DFT (PBEsol) gives the (0001) face of potassium phosphide (K3P) in P63/mmc, #194 (9.7 Å thick film) (remark: doubtful: it includes the strain energy of another functional's geometry) a surface energy σ of 0.20 J/m2.

DFT-LDA predicts that copper gallium disulfide (CuGaS2) in P3m1, #156 (remark: doubtful: it includes the strain energy of another functional's geometry) has a ΔE_f of -0.58 eV/atom.

DFT (PBE) predicts that the (110) surface of Ta in Im-3m (9.4 Å film) has a work function of 4.80 eV. Experimentally, the (110) surface of Ta (Im-3m) has a work function of 4.8 eV (single crystal, (110) face, linear temperature fit extrapolated to 0 K, thermionic emission).

DFT-LDA predicts that a freestanding sheet of MoSSe in P-3m1, #164 (1-layer slab) (remark: doubtful) has an IP of 5.40 eV.

PBE+D4 gives a freestanding sheet of Sb2SeTe2 in R3m, #160 (layer count 3) (remark: doubtful) an electron affinity χ of 4.89 eV.

DFT (PBEsol) predicts that MgGa2GeN4 in Pmm2, #25 has a lattice parameter a of 3.184 angstrom, a cell length b of 6.484 angstrom and a lattice parameter c of 4.508 angstrom.

RPBE predicts that Si on the Co site (Si_Co) in nickel cobalt sulfide (NiCo2S4) in I41/amd, #141 (on 1 of 8 sublattice sites) has a mean density of states in a window of roughly ±0.4 eV centred on E_F of 0.575 states/eV per atom.

DFT (PBE) predicts that Na2MgMn3O8 in R-3m, #166 has a mass per unit volume of 3.863 g/cm³, a mean nearest-neighbor separation of 1.972 angstrom, a lattice parameter a of 5.934 angstrom, a lattice parameter c of 15.36 angstrom and an average distance between Na and its 3 nearest neighbours of 2.137 angstrom.

DFT (PBE) gives WRuIr2O8 in P2/m, #10 an average distance between Ru and its 6 nearest neighbours of 1.978 angstrom and an average distance between Ir and its 6 nearest neighbours of 2.024 angstrom.

DFT (PBE) predicts that CaV2O6 in C2/m has a lattice parameter a of 10.81 angstrom, a cell length b of 3.666 angstrom, a lattice parameter c of 7.252 angstrom and a β (conventional cell) of 100.7 °. Measurements on it find a = 10.049, b = 3.671, c = 7.033 Å (powder XRD, on the paper's own axes).

PBE+D4 gives arsenic selenide (As2Se3) in C2/m, #12 a calculated band gap of 0.53 eV. When As2Se3 (amorphous) is measured, the optical gap is 1.76 eV (298 K, Tauc gap).

DFT (PBE) predicts that GdScSi2 (010) in Amm2, #38 (12.5 Å thick film) has a mean density of states in a window of roughly ±0.2 eV centred on E_F of 0.834 states/eV per atom, a degree of spin polarisation around E_F of -16.20 % and a maximum atom-resolved spin moment of 7.029 μB.

DFT (PBE) gives InGaS3 in Cm a lattice parameter a of 12.96 angstrom, a cell length b of 3.848 angstrom, a lattice parameter c of 5.610 angstrom, a mass per unit volume of 3.695 g/cm³, a mean nearest-neighbor separation of 2.328 angstrom and a β (conventional cell) of 115.6 °.

PW91 predicts that Nb6AlIr in Pm-3 has a bulk modulus B_0 of 192 GPa.

PBE+D3(BJ) gives ordered GaTe0.5Se0.5 in P3m1, #156 a lattice parameter a of 3.938 angstrom, a lattice parameter c of 16.15 angstrom, a mass per unit volume of 5.298 g/cm³, a mean nearest-neighbor separation of 2.517 angstrom and an average spacing between neighboring layers of 8.075 angstrom.

DFT (PBEsol) predicts that ScAlN2 in P4/mmm has a mass per unit volume of 4.171 g/cm³, a mean nearest-neighbor separation of 2.147 angstrom, an average distance between Sc and its 6 nearest neighbours of 2.151 angstrom and an average distance between Al and its 6 nearest neighbours of 2.151 angstrom.

DFT (PBE) gives NbMoS4 in P-6m2, #187 a mean density of states in a window of roughly ±0.4 eV centred on E_F of 0.362 states/eV per atom.

HSE06 hybrid DFT gives AgScS2 (11-20) in R3m, #160 (7.5 Å thick film) a calculated lowest direct bandgap of 2.925 eV.

DFT (PBE) predicts that ZrTiGe2Si2 (100) in C2, #5 (6.6 Å thick film) has a mean nearest-neighbor separation of 2.596 angstrom, an extent of the slab's atomic coordinates along the surface normal of 4.762 angstrom and a minimum distance between any two atoms of 2.491 angstrom.

HSE03 gives ordered Sn0.25Ge0.75 in Pmn21, #31 a calculated electronic gap between occupied and empty levels of 0.058 eV.

HSE06@PBE predicts that Y2GeSiO7 in Cm has a calculated widest gap in the density of states around E_F of 6.168 eV and a calculated electronic gap between occupied and empty levels of 6.168 eV.

LAK gives ordered Ta0.5Nb0.5N in Pmc21, #26 (remark: doubtful: it includes the strain energy of another functional's geometry) a ΔE_f of -0.94 eV/atom.

r2SCAN+D3(BJ) predicts that Sb on the Se site (Sb_Se) (site 1 of 2) in tungsten sulfoselenide (WSeS) in C2/m, #12 (on 1 of 8 sublattice sites) (remark: doubtful: the moment doesn't fit the electron count, so bands are partly filled on this k-mesh) has a net spin magnetization integrated over the cell of 0.864 μB and a maximum atom-resolved spin moment of 0.103 μB.

PBE+D3(BJ) gives AgPS3 in C2/m a m_e* of 2.49 m₀.